BLYP predicts that BaZn2Al3 (P6/mmm, no. 191) has a calculated E_g of 0.00 eV.
HSE06 gives AlB2N2P (I-4m2, no. 119) a calculated direct gap E_g,dir of 2.330 eV.
PET-OMat-S (machine-learned potential) gives Pd2Cu3In3 (P-62m) (remark: doubtful: it relaxed to a cell whose proportions differ from the given one's by over 8%) a Voigt–Reuss–Hill shear modulus of 21.52 GPa, an E_VRH of 60.11 GPa, a second-order elastic constant C11 of 124.0 GPa, a second-order elastic constant C12 of 86.59 GPa, a second-order elastic constant C13 of 90.69 GPa and a second-order elastic constant C33 of 99.62 GPa.
SOGGA gives ZrNi2Cu3 (P6/mmm, no. 191) a volume per atom of 12.8 Å³ per atom.
LAK gives ordered SrCaCdAsSb0.5P0.5 (Cm, no. 8) (remark: doubtful) an electron band mass of 0.35 m0.
PBEsol gives Ti2SnO6 (P-31m, no. 162) a n_avg (long-wavelength limit, mean over directions) of 2.508 and an optical anisotropy Δn (n_e − n_o) of -0.303.
PBEsol predicts that Ru2PtCu2Al3 (Cmm2, no. 35) has a mean density of states in a window of roughly ±0.2 eV centred on E_F of 0.613 states/eV per atom.
WC gives LuMo5 (P4/mmm, no. 123) a mean density of states in a window of roughly ±0.2 eV centred on E_F of 0.767 states/eV per atom.
PBEsol+SOC predicts that CrRu2Ga (Fm-3m, no. 225) has a calculated E_g of 0.00 eV.
OFR2 predicts that Cu2ZnCl4 (P-42m) has an electron band mass of 0.34 m0.
PBEsol predicts that HfTa3Si2 (Fmm2) has a mean density of states in a window of roughly ±0.2 eV centred on E_F of 0.565 states/eV per atom, a Voigt–Reuss–Hill shear modulus of 129.9 GPa, an E_VRH of 321.9 GPa, an orientationally averaged unscreened plasma frequency of 3.883 eV, a product of resistivity and electron mean free path, averaged over directions of 14.24 10⁻¹⁶ Ω m² and a ν_VRH of 0.239.
PBEsol gives ordered Mg0.5Hg0.5Te (Pmn2_1, no. 31) a calculated E_g of 0.51 eV.
HISS+SOC gives ordered PbS0.5Se0.25Te0.25 (P4mm, no. 99) (remark: doubtful: the k-points may have missed a band edge, or a crossing of bands) a calculated E_g of 0.34 eV.
HSE06 gives Sr6AsN (C2/m, no. 12) a mean density of states in a window of roughly ±0.2 eV centred on E_F of 0.650 states/eV per atom.
r2SCAN gives BaRh2Zn (C2/m) a mean density of states in a window of roughly ±0.4 eV centred on E_F of 0.685 states/eV per atom.
PBEsol predicts that ordered ZnIn0.5Ga1.5O4 (R-3m, no. 166) has a Voigt–Reuss–Hill shear modulus of 75.15 GPa, an E_VRH of 196.9 GPa, a second-order elastic constant C11 of 281.7 GPa, a second-order elastic constant C12 of 120.2 GPa and a second-order elastic constant C13 of 108.7 GPa.
GW (G0W0 from HSE06) gives InSbSe3 (Cmc2_1, no. 36) (uniaxial [100] strain of -3%) a calculated direct gap E_g,dir of 1.699 eV. In the lab, unstrained InSbSe3 (Pnma) shows a band gap of 0.92 eV (optical measurement).
PET-OMat-S+D3(BJ) (machine-learned potential) predicts that MgCdZnTe2Se (C2, no. 5) has an E_form of -0.59 eV/atom.
SevenNet-l3i5 (machine-learned potential) predicts that Sc3InO6 (P-3m1, no. 164) has a volume per atom of 12.9 Å³ per atom.
LDA predicts that Hf2RuN3 (Immm) has a mean density of states in a window of roughly ±0.2 eV centred on E_F of 0.248 states/eV per atom.
rMS-RPBEl predicts that ZrRuFeSn (F-43m) (+0.8% uniaxial strain along [110]) has a calculated E_g of 0.32 eV.
r²SCAN+D4 gives Ag2LiInBr2Cl4 (P1, no. 1) (remark: doubtful) a hole effective mass (harmonic mean over directions) of 1.595 m0.
HSE06+D3(BJ) gives SbSe2S3F (P1, no. 1) a calculated direct gap E_g,dir of 1.478 eV and a hole effective mass (harmonic mean over directions) of 0.568 m0.
WC predicts that ordered Sc0.25Ga0.25Al0.5N (Cmmm, no. 65) (under an applied pressure of 16 GPa) has a calculated direct gap E_g,dir of 2.203 eV.
SOGGA predicts that Rb4HClBr2 (P2/m) has a lowest optical-branch frequency at the BZ center (negative for an imaginary mode) of 34.22 1/cm.
r²SCAN+SOC predicts that YCoSi (P4/nmm) has a net magnetization of 0.08 μB/atom.
PBEsol gives Ba2ScRuO6 (Fm-3m, no. 225) (remark: not the ground state) a net magnetization of 0.27 μB/atom.
GFN1-xTB (tight binding) gives Si3GeSn2 (P3m1, no. 156) ((0001) in-plane biaxial strain of -0.75%) a volume per atom of 25.5 Å³ per atom.
HSE12s predicts that AgSc2In (Pmmm) has a mean density of states in a window of roughly ±0.2 eV centred on E_F of 0.496 states/eV per atom and an average Fermi velocity of 4.814 10⁵ m/s.
r2SCAN gives LaNiSb (F-43m, no. 216) a unit-cell parameter a of 6.599 angstrom, a crystal density of 7.382 g/cc and a mean distance to the closest neighbouring atom of 2.857 angstrom.
HSE12 gives Pt2CuZn (Pmm2, no. 25) a calculated E_g of 0.00 eV.
PBEsol predicts that ordered CaS0.8Se0.2 (C2/m, no. 12) has a volume per atom of 22.9 Å³ per atom.